First-principles data

compound, space group, system, functional, remark, result, observed
HfGeSi₂O₈, #47, -, SevenNet-0 (machine-learned potential), -, bulk elastic modulus 244 GPa, -
Hf2TiS6, P-3m1, -, vdW-DF-cx, -, formation energy -1.73 eV atom⁻¹, -
ordered PbS₀.₅Se₀.₅, #166, "uniaxial [11̄00] strain of -1.5%, laterally clamped", PET-MAD-S 1.6 (machine-learned potential), without LO-TO splitting, top zone-centre optical mode 193 cm-1, -
Sr₄Ni₇Sn₉, #115, -, PBE, -, formation energy -0.38 eV atom⁻¹, -
W₂GeSiTe₈, #47, -, r2SCAN+rVV10, -, DOS within ~0.4 eV of EF 0.800 states/eV per atom, -
In₆GaSb₂As₅, #160, -, PET-MAD-S 1.6 (machine-learned potential), -, V/N 29.4 A^3/atom, -
Zn4SiGe3N8, P1, -2.4% uniaxial strain along [010], r²SCAN, -, average electron effective mass 0.24 m_e, -
rock-salt SnTe, -, -2% biaxial strain parallel to (110), PET-MAD-S 1.6 (machine-learned potential), -, V/N 31.8 A^3/atom, unstrained SnTe (Fm-3m): volume = 31.11 Å³/atom (diffraction)
ZnCdSSe, #6, -1% axial strain in the [010] direction, PBEsol, -, computed band-gap energy 0.77 eV, "Cd0.5Zn0.5S0.5Se0.5 (wurtzite, P63mc): band gap = 2.43 eV (film, 300 K, optical transmission)"
MgZnSi₂O₆, #146, -, MACE-MPA-0 (machine-learned potential), -, formation energy -2.57 eV atom⁻¹, -
Dy₂MnNi₂Si₅, #72, -, PBE, -, lattice parameter along the a axis 9.649 Å; lattice constant b 11.25 Å; unit cell dimension c 5.555 Å, -
CdHgZnS₃, #44, "[001], [100] shear strain component = +6.75%", Stillinger-Weber (force field), -, energy difference ΔE with respect to the unstrained lattice 10.52 meV/atom; shear stress τ 2.287 GPa, -
Pb₂ZrTiO₆, #25, -0.75% biaxial strain parallel to (001), PBEsol, doubtful, average electron effective mass 1.02 m_e, -
CsIn₄Se₃, #123, -, LDA, -, V/N 31.7 A^3/atom, -
Ag₅CuSn₂, #25, -1.5% axial strain in the [100] direction, r²SCAN, -, longest Cu–X distance (X = first-shell neighbor) 3.032 Å; strain averaged over the two transverse directions 0.616 %, -
TeSe, #123, -, LAK, -, computed band-gap energy 0.00 eV, "Se0.5Te0.5 (alloy, P3121): optical gap = 0.75 eV (approximate, nominal composition, optical absorption)"
chalcopyrite ZnSnP₂, #122, "uniaxial [001] strain of +3%, laterally clamped", PBE0@PBE, -, computed smallest direct gap 2.055 eV, unstrained ZnSnP2 (I-42d): band gap = 1.62 eV
Co₅AgCu₂, #6, "+1.6% equibiaxial strain in (100), other strain components zero", EAM (force field), -, energy difference ΔE with respect to the unstrained lattice 6.088 meV/atom; direction-averaged in-plane stress σip (positive for tension) 4.848 GPa, -
TiO₂, #194, -, PBE, -, V/N 24.7 A^3/atom, TiO2 (P42/mnm): volume = 10.41 Å³/atom (diffraction)
Cu₂Co₂AsSb, #99, +0.75% axial strain in the [110] direction, PBEsol, -, DOS within ~0.2 eV of EF 0.837 states/eV per atom; largest on-site spin moment 0.035 μB, -
TiMoRe2, Fm-3m, -1% biaxial strain in the (110) plane, PET-OMat-S (machine-learned potential), -, lowest ω_opt(Γ) (< 0 if imaginary) 170.1 cm-1, -
Pt, Fm-3m, -, PBE, -, C44 61.47 GPa; Poisson's ratio νH in the Hill approximation 0.400; longitudinal sound speed in the polycrystalline material 3.933 km/s; transverse wave speed cT in a polycrystalline solid 1.604 km/s; Debye temperature from elastic wave velocities 216.3 K, "C44 = 77 GPa (fcc), Poisson's ratio = 0.39 (298 K, annealed), longitudinal speed of sound = 3.96 km/s (polycrystal, 293 K), transverse speed of sound = 1690 m/s (fcc), Debye temperature = 229 K"
AgAlMo₂O₈, #3, -1.5% biaxial strain parallel to (001), PBE, -, lattice parameter along the a axis 4.656 Å; lattice constant b 5.733 Å; unit cell dimension c 5.065 Å; crystallographic density Dx 5.585 g/cc; average nearest-neighbour interatomic distance 1.870 Å; distance from silver to the closest atom in its first coordination shell 2.199 Å, -
Sc₄InYN₆, #8, -, PET-OMAD-S (machine-learned potential), -, bulk elastic modulus 186 GPa, -
ordered MgS₀.₂₅Te₀.₇₅, #115, -, HSE06@PBE, -, computed smallest direct gap 2.837 eV, -
In4P3As, Amm2, "+2% uniaxial strain along [001], other dimensions held", HSE06@PBE, -, computed band-gap energy 0.90 eV, -
RhCo₃, #65, +1.6% biaxial strain parallel to (010), PBE, -, DOS within ~0.2 eV of EF 1.328 states/eV per atom; spin polarization around the Fermi energy -59.20 %; largest on-site spin moment 1.856 μB; energy difference ΔE with respect to the unstrained lattice 4.237 meV/atom; direction-averaged in-plane stress σip (positive for tension) 3.599 GPa, -
CaSrTi2O6, Pmm2, -1.5% biaxial strain in the (001) plane, PBE+U, doubtful: it relaxed to a cell whose proportions differ from the given one's by over 8%, hole conductivity effective mass (directional harmonic mean) 1.221 m_e; energy difference ΔE with respect to the unstrained lattice 6.305 meV/atom; direction-averaged in-plane stress σip (positive for tension) -5.498 GPa, -
WMo₃S₄Te₄, #6, -1.5% biaxial strain parallel to (001), rev-vdW-DF2, -, computed band-gap energy 0.60 eV, -
ordered Zn₀.₅Hg₀.₅I₂, #115, -1.2% biaxial strain parallel to (001), HSE06@PBE, -, computed smallest direct gap 2.506 eV, -
V₂CrN₃, #71, -, LDA, -, DOS within ~0.2 eV of EF 0.793 states/eV per atom; spin polarization around the Fermi energy -10.43 %; largest on-site spin moment 1.820 μB, -
TiZrGeSi3, C222, -, PBE, -, DOS within ~0.4 eV of EF 0.347 states/eV per atom, -